DFT results

GFN1-xTB (tight binding) run on ordered Ge₀.₇₅Si₀.₂₅ in P6̄m2, No. 187, +1.5% uniaxial strain along [0001] finished: volume = 23.9 Å³ per atom
PBE run on ZrPtSn in F-43m finished: volume = 22.0 Å³ per atom
PET-OMat-S (machine-learned potential) run on NbW in Cmmm finished: volume = 17.1 Å³ per atom
LDA run on rutile MgF2 in P42/mnm, started as Pnnm finished: volume = 10.4 Å³ per atom [experiment: volume = 10.87 Å³/atom (diffraction)]
r2SCAN+SOC run on Th2Al in I4/mcm finished: volume = 28.2 Å³ per atom
r²SCAN run on anti-NiAs-type NNb, -0.5% biaxial strain in the (0001) plane finished: volume = 10.6 Å³ per atom [experiment: unstrained NNb (P63/mmc): volume = 10.55 Å³/atom (diffraction)]
SevenNet-0 (machine-learned potential) run on CdPbSSe in R3m finished: volume = 25.2 Å³ per atom
PBEsol run on ordered Hf₀.₈Zr₀.₂N in R3̄m, No. 166, -1% biaxial strain in the (0001) plane finished: volume = 11.3 Å³ per atom
r2SCAN+D3(BJ) run on BiSbSeTe₂ in Cm, No. 8, +1.5% biaxial strain in the (001) plane finished: volume = 32.5 Å³ per atom
PBEsol run on Fe₄HfSc in F4̄3m, No. 216, -1.5% biaxial strain in the (110) plane finished: volume = 13.2 Å³ per atom
PBE run on CdO₃Sn in C2/m, No. 12, +2.4% uniaxial strain along [010] finished: volume = 14.6 Å³ per atom
r²SCAN run on α-CK₂O₃ finished: volume = 16.2 Å³ per atom [experiment: CK2O3 (P21/c): volume = 15.71 Å³/atom (diffraction)]